{"compound": "YPb2", "space_group": "Cmcm", "method": "r²SCAN", "B0 [GPa]": 57}
{"compound": "WCrB4", "space_group": "P6/mmm", "method": "r²SCAN", "B0 [GPa]": 271}
{"compound": "CaMo2O7", "space_group": "P-1", "method": "r²SCAN", "B0 [GPa]": 19}
{"compound": "CaCdSn", "space_group": "Pnma", "method": "r²SCAN+rVV10", "B0 [GPa]": 50}
{"compound": "Lu5Ir3", "space_group": "P6_3/mcm", "method": "GGA-PBE", "B0 [GPa]": 96}
{"compound": "Cs2NiP2", "space_group": "Cmcm", "method": "r²SCAN", "B0 [GPa]": 21}
{"compound": "LaNi2Si2", "space_group": "I4/mmm", "method": "GGA-PBE", "B0 [GPa]": 120}
{"compound": "LaAuSn", "space_group": "F-43m", "method": "r²SCAN+rVV10", "B0 [GPa]": 79}
{"compound": "ThClF3", "space_group": "C2/m", "method": "r²SCAN+rVV10", "B0 [GPa]": 63}
{"compound": "VCo2Be", "space_group": "Fm-3m", "method": "r²SCAN", "B0 [GPa]": 205}
{"compound": "MgCd2S3", "space_group": "Cmc2_1", "method": "r²SCAN+rVV10", "B0 [GPa]": 62}
{"compound": "Ru2HfSi", "space_group": "Fm-3m", "method": "GGA-PBE", "B0 [GPa]": 228}
{"compound": "ReNi", "space_group": "P-6m2", "method": "GGA-PBE", "B0 [GPa]": 288}
{"compound": "RbNbO2S", "space_group": "P4mm", "method": "r²SCAN+rVV10", "B0 [GPa]": 72}
{"compound": "CsPd2Hg3", "space_group": "P6/mmm", "method": "r²SCAN+rVV10", "B0 [GPa]": 56}
{"compound": "LuHfS2", "space_group": "P6_3/mmc", "method": "GGA-PBE", "B0 [GPa]": 119}
{"compound": "Rb2LiInF6", "space_group": "Fm-3m", "method": "r²SCAN", "B0 [GPa]": 47}
{"compound": "GdSc2B6", "space_group": "P6/mmm", "method": "r²SCAN", "B0 [GPa]": 181}
{"compound": "U2Cr", "space_group": "P6/mmm", "method": "r²SCAN", "B0 [GPa]": 148}
{"compound": "Tb3NiAl5", "space_group": "P-62m", "method": "r²SCAN", "B0 [GPa]": 80}
{"compound": "ScTa2B2O", "space_group": "Cmmm", "method": "GGA-PBE", "B0 [GPa]": 230}
{"compound": "Ag2AuI3", "space_group": "Cmc2_1", "method": "r²SCAN+rVV10", "B0 [GPa]": 17}
{"compound": "wolframite-type scandium orthoniobate", "method": "r²SCAN", "B0 [GPa]": 180}
{"compound": "rock-salt potassium fluoride", "method": "r²SCAN+rVV10", "B0 [GPa]": 38, "measured": "bulk modulus = 31.8 GPa (adiabatic)"}
{"compound": "LiRhSn4", "space_group": "I4/mcm", "method": "r²SCAN", "B0 [GPa]": 72}
{"compound": "NaNi3CoO8", "space_group": "P-3m1", "method": "r²SCAN+rVV10", "B0 [GPa]": 94}
{"compound": "RbIn5S8", "space_group": "C2/m", "method": "r²SCAN+rVV10", "B0 [GPa]": 48}
{"compound": "TiGeSb", "space_group": "P4/nmm", "method": "GGA-PBE", "B0 [GPa]": 99}
{"compound": "CsPd2F5", "space_group": "Imma", "method": "r²SCAN+rVV10", "B0 [GPa]": 45}
{"compound": "ScNi2Al3", "space_group": "P6/mmm", "method": "r²SCAN", "B0 [GPa]": 130}
{"compound": "PtPb2", "space_group": "I4/mmm", "method": "r²SCAN", "B0 [GPa]": 39}
{"compound": "TaWB2", "space_group": "Amm2", "method": "GGA-PBE", "B0 [GPa]": 314, "measured": "Ta0.5W0.5B (alloy, Cmcm): bulk modulus = 337 GPa (radial X-ray diffraction in a diamond-anvil cell)"}